Ru2NiCu (R3m, rhombohedral)
functional: PET-OMat-S (machine-learned potential)
energy of formation: 0.15 eV per atom

Mg6LuSc (P-6m2)
functional: DFT-PBE
remark: doubtful: the cell isn't fully relaxed
volume: 24.0 Å³ per atom

GaSe, nanosheet
functional: DFT-PBEsol
electron affinity: 3.74 eV

IrCu2 (P-3m1, trigonal), (0001) in-plane biaxial strain of -3%
functional: DFT-PBE
lowest optical phonon at the zone centre (negative if imaginary): 81.97 cm⁻¹

ordered Hf0.5Ti0.5 (C2, monoclinic)
functional: DFT-PBE
theoretical band gap: 0.00 eV

WPtS4 (P2/m, monoclinic), pressurized to 1 GPa
functional: DFT-r2SCAN
theoretical band gap: 0.00 eV

ordered Mg0.5Cd0.5Se (P3m1, trigonal), (11-20) in-plane biaxial strain of -0.75%
functional: PET-OMat-S (machine-learned potential)
volume: 28.2 Å³ per atom

ordered In0.5Al0.5P0.5As0.5 (Pmm2, orthorhombic), shear strain of +4.5% between the [100] and [001] directions
functional: PBEsol+D3(BJ)
hole mass (harmonic mean over directions): 0.206 m_e
energy relative to the unstrained cell: 6.881 meV/atom
shear stress: 2.097 GPa

RhCo2Cu2B2 (Pbam, orthorhombic)
functional: DFT-PBE
lattice constant a: 6.137 Å
lattice constant b: 8.634 Å
lattice constant c: 2.655 Å

ordered Ta0.5Nb0.5P (Imm2, orthorhombic), Imm2 ordering, 17% unlike pairs
functional: DFT-PBE
energy relative to the Imm2 order with 33% unlike pairs: 0.531 meV/atom

MnTi2P2O10 (Fdd2, orthorhombic)
functional: PBE+U
lattice constant a: 11.49 Å
lattice constant b: 16.38 Å
lattice constant c: 7.286 Å

NaLi2F3 (I4/mmm, tetragonal)
functional: DFT-r2SCAN
remark: doubtful: it includes the strain energy of another functional's geometry
energy of formation: -3.01 eV per atom

ScAlO3 (R-3), R3 order with 64% unlike pairs
functional: DFT-PBE
density: 3.866 g/cm³
mean distance to the nearest neighbour: 1.928 Å
lattice constant a: 5.091 Å
lattice constant c: 27.54 Å
experiment: ScAlO3 (perovskite, Pnma): density = 4.28 g/cm³

WSSe, nanosheet, isotropic in-plane strain of +1%
functional: Stillinger-Weber (force field)
energy relative to the unstrained cell: 2.763 meV/atom
mean in-plane stress, positive in tension: 1.454 N/m

2H-SiC (P6_3mc, hexagonal), wurtzite input cell
functional: DFT-PBEsol
energy relative to the P3m1 structure: 2.74 meV/atom

GeZnO2 (R-3m, rhombohedral)
functional: DFT-PBE
theoretical band gap: 0.46 eV

Cs2HgTe (Fm-3m, cubic)
functional: DFT-r2SCAN
volume: 45.6 Å³ per atom

ScAl5N6 (R32, rhombohedral)
functional: DFT-PBE
energy of formation: -1.34 eV per atom

CoAgNi (P3m1, trigonal), -2.25% uniaxial deformation along [0001]
functional: vdW-DF
remark: doubtful
volume: 14.0 Å³ per atom

ZnSnN2 (P3m1, trigonal)
functional: rev-vdW-DF2
energy of formation: 0.03 eV per atom

CaFeOS (Cmc21)
functional: vdW-DF-cx
net moment: 0.00 μB per atom

WZrN2 (Pmma, orthorhombic)
functional: DFT (LDA)
density of states within about 0.2 eV of the Fermi level: 0.297 states/eV per atom

AgInV2O6 (P4/mmm)
functional: DFT-r2SCAN
density of states within about 0.2 eV of the Fermi level: 0.285 states/eV per atom
spin polarisation near the Fermi level: 45.66 %

β-Si3N4
functional: DFT-PBE
remark: doubtful: it includes the strain energy of another functional's geometry
energy of formation: -1.00 eV per atom
experiment: formation enthalpy = -828 kJ/mol (powder, 298.15 K, fluorine combustion calorimetry)

ordered MoS1.5Se0.25Te0.25 (Pm, monoclinic)
functional: GFN1-xTB (tight binding)
remark: doubtful: it relaxed to a cell whose proportions differ from the given one's by over 8%
hole mass (harmonic mean over directions): 1.206 m_e

SbSe (Fm-3m, cubic)
functional: LAK
theoretical band gap: 0.00 eV

ordered Mg0.375Zn0.625O (P3m1, trigonal)
functional: PW91
hole mass (harmonic mean over directions): 0.945 m_e

LiCuVO4 (Imma, orthorhombic), (010) in-plane biaxial strain of -3%
functional: DFT (LDA)
remark: doubtful: the cell isn't fully relaxed
volume: 9.2 Å³ per atom
experiment: unstrained LiCuVO4 (Imma): volume = 10.26 Å³/atom (diffraction)

Nb3VC2N2 (Cm, monoclinic)
functional: LAK
density of states within about 0.2 eV of the Fermi level: 0.523 states/eV per atom

Cd3Be2S5 (R3m, rhombohedral)
functional: PET-OMat-S (machine-learned potential)
lowest optical phonon at the zone centre (negative if imaginary): 32.82 cm⁻¹

Ba2LaNbO6 (C2/m, monoclinic), (010) in-plane biaxial strain of -1.6%
functional: AM05
mean electron mass: 0.75 electron masses

argutite (GeO2), (001) biaxial strain, ε_∥ = +1.5%, ε_⊥ = 0
functional: LDA (VWN)
theoretical band gap: 0.86 eV
experiment: unstrained GeO2 (rutile, P42/mnm): optical gap = 5.35 eV (direct-allowed transition)